Calculated properties

EAM (force field) run on ε-Fe finished: volume = 12.3 Å³/atom; vs measured: Fe (Im-3m): volume 11.64 Å³/atom (10 K, diffraction)
LDA run on tetragonal Hf1 In2 Sc4 Zr1 (space group I4/mmm) finished: density of states within about 0.4 eV of the Fermi level = 0.956 states/eV per atom, energy of mixing from Sc2ZrIn and Sc2HfIn in the P4/mmm structure = 1.926 meV/atom
PET-OMAD-S (machine-learned potential) run on monoclinic Mg2 Se3 Te1 Zn2 (space group Pm) finished: energy of formation = -0.85 eV/atom
HSE06 run on tetragonal Li1 Na1 Ra1 Se4 Sn1 (space group I-4), +2.4% uniaxial strain along [001] finished: computed band gap = 2.91 eV
SevenNet-0 (machine-learned potential) run on tetragonal Ca2 La1 Mg3 (space group P4/mmm) finished: volume = 31.2 Å³/atom
r2SCAN run on monoclinic Pb5 S5 Te1 Zn1 (space group Cm) finished: lattice constant a = 24.24 Å, lattice constant b = 4.222 Å, lattice constant c = 6.806 Å, density = 6.881 g/cm³, mean distance to the nearest neighbour = 2.631 Å, β of the conventional cell = 105.7 °
PBEsol run on InBAl6N8 (space group P3m1) finished: energy of formation = -1.08 eV/atom
PBEsol run on Ba3La (space group I4/mmm) finished: bulk modulus = 11 GPa
HSE06+D3 run on gamma-H4NBr (space group P4/nmm), +1.5% uniaxial strain along [100] finished: volume = 11.3 Å³/atom; vs measured: unstrained H4NBr (P4/nmm): volume 11.70 Å³/atom (diffraction)
HSE06 run on monoclinic Cs1 Ir3 Rb2 S6 (space group Cm), +2% biaxial strain in the (001) plane, other dimensions held finished: mean distance to the nearest neighbour = 2.640 Å, shortest distance from Ir to its first shell of neighbours = 2.414 Å, longest distance from Ir to its first shell of neighbours = 2.448 Å
rSCAN run on cubic Al1 Cu1 Ni1 Zr1 (space group F-43m) finished: computed band gap = 0.00 eV
LDA+SOC run on InGa5P6 (space group R3) finished: mean electron mass = 0.14 m_e